First-principles data

trigonal SnSSe [P3m1] was studied in HSE06+D3(BJ), where its calculated largest gap near EF equals 1.187 eV and its calculated HOMO-LUMO energy gap ΔEHL equals 1.187 eV. In the lab, SnSSe (alloy, P-3m1) shows a band gap of 1.59 eV (nanostructure, diffuse reflectance).

Within DFT-HSE06, a neutral phosphorus interstitial (P_{i}) in rhombohedral In7P6Sb [R3m] (42-atom cell) is found to have a calculated HOMO-LUMO energy gap ΔEHL of 0.000 eV.

Within MACE-MPA-0 (machine-learned potential), monoclinic SrBiO2Cl [P21/m] is found to have a V/N of 22.5 Å³ per atom.

Within DFT-r2SCAN, a neutral tungsten-on-molybdenum antisite defect (W_{Mo}) (site 7 of 7) in orthorhombic ordered W0.25Mo1.75N [Pmm2] (24-atom cell) is found to have an avg. 1NN radial relaxation around the defect (+ outward, − inward) of -0.014 Å and a largest displacement of a host atom of 0.030 Å.

the L-Mg2NF (001) surface (10.0 Å film) was studied in MS-B86bl, where its ionization energy equals 3.92 eV.

Within DFT-HSE06, an arsenic atom occupying an oxygen lattice site (As_{O}) (4-fold site) in pyrochlore indium pyrosilicate (1 in 28) is found to have a M_tot per cell of 1 μB and a maximum local spin moment of 0.221 μB.

Within DD-RSH-CAM+SOC, Se substituting for S in Bi2SO6 [C2/c] (1 in 4) is found to have a calculated largest gap near EF of 4.213 eV and a calculated HOMO-LUMO energy gap ΔEHL of 4.213 eV.

Within MACE-MPA-0+D3(BJ) (machine-learned potential), HfZrSnS2Se4 [Cm] is found to have a V/N of 23.7 Å³ per atom.

MnTe2 [Pa-3] was studied in DFT (LDA), where its DOS within ~0.4 eV of EF equals 1.036 states/eV per atom, its near-EF spin polarization equals -40.87 % and its maximum local spin moment equals 2.700 μB. When it is measured, the ordered moment is 4.28 μB (for Mn, at 4 K).

monoclinic ordered In0.6Al0.4P0.6Sb0.4 [Cm] was studied in evGW@r²SCAN, where its calculated largest gap near EF equals 1.222 eV and its calculated HOMO-LUMO energy gap ΔEHL equals 1.222 eV.

A neutral copper-on-aluminum antisite defect (Cu_{Al}) in Heusler ScCu2Al (32-atom cell) was studied in DFT-r2SCAN, where its DOS within ~0.4 eV of EF equals 0.419 states/eV per atom.

Within DFT-PBEsol, a zinc atom occupying an indium lattice site (Zn_{In}) in tetragonal Zr2PdCu3In2 [P-4m2] (1 in 8) is found to have a DOS within ~0.4 eV of EF of 0.309 states/eV per atom.

As substituting for O (site 3 of 4) in SrBi2O4 [C2/m] (1 in 16) was studied in r²SCAN+D3(BJ)-ATM, where its ΔE_sub equals 4.81 eV.

A platinum atom occupying a nickel lattice site (Pt_{Ni}) (site 1 of 3) in rhombohedral MnFe3Ni3 [R3m] (16.7% Pt) was studied in r²SCAN+rVV10, where its DOS within ~0.4 eV of EF equals 0.860 states/eV per atom, its near-EF spin polarization equals -62.32 %, its M_tot per cell equals 28.2 μB and its maximum local spin moment equals 3.447 μB.

tetragonal Hf2Sn [I4/mcm] was studied in DFT-PBEsol, where its DOS within ~0.4 eV of EF equals 0.455 states/eV per atom.

monoclinic Ge3Bi12Si2Te19 [Cm] (close pair) was studied in DFT-HSE06 (remark: doubtful: it includes the strain energy of another functional's geometry), where its defect pairing energy (negative when pairing is favourable) equals -1.222 eV.

trigonal GeSb4Se4 [P-3m1] was studied in rVV10, where its elastic stiffness constant C33 equals 44.99 GPa, its elastic stiffness constant C44 equals 27.83 GPa and its Hill-averaged Poisson ratio equals 0.253.

Hf substituting for Zr (7-fold site) in Zr5Te4 [I4/m] (1 in 15) was studied in BEEF-vdW (remark: doubtful: it includes the strain energy of another functional's geometry), where its ΔE_sub equals 0.43 eV.

ZrPd6Zn [P4/mmm] was studied in DFT-r2SCAN, where its DOS within ~0.4 eV of EF equals 0.578 states/eV per atom.

Within DFT-HSE06, the tetragonal Pd5Cu4 (101) surface [I4/mmm] (13.4 Å film) is found to have a work function of 4.88 eV.

Within r²SCAN+rVV10, a neutral tungsten-on-tantalum antisite defect (W_{Ta}) (6-fold site) in triclinic TaWS3Te [P1] (24-atom cell) is found to have an avg. 1NN radial relaxation around the defect (+ outward, − inward) of -0.029 Å and a largest displacement of a host atom of 0.034 Å.

the K2NiF4-type calcium orthosilicate (001) surface (17.4 Å film) was studied in DFT-HSE06, where its ionization energy equals 4.79 eV.

A neutral strontium vacancy (V_{Sr}) (site 1 of 3) in tetragonal ordered Ba0.5Sr2.5Mg2 [P4/mmm] (40-atom cell) was studied in DFT-PBEsol, where its DOS within ~0.4 eV of EF equals 1.084 states/eV per atom.

Within DFT-PBEsol, a neutral lutetium vacancy (V_{Lu}) in monoclinic Lu2GeSiO7 [Cm] (33-atom cell) is found to have a M_tot per cell of 1 μB and a maximum local spin moment of 0.420 μB.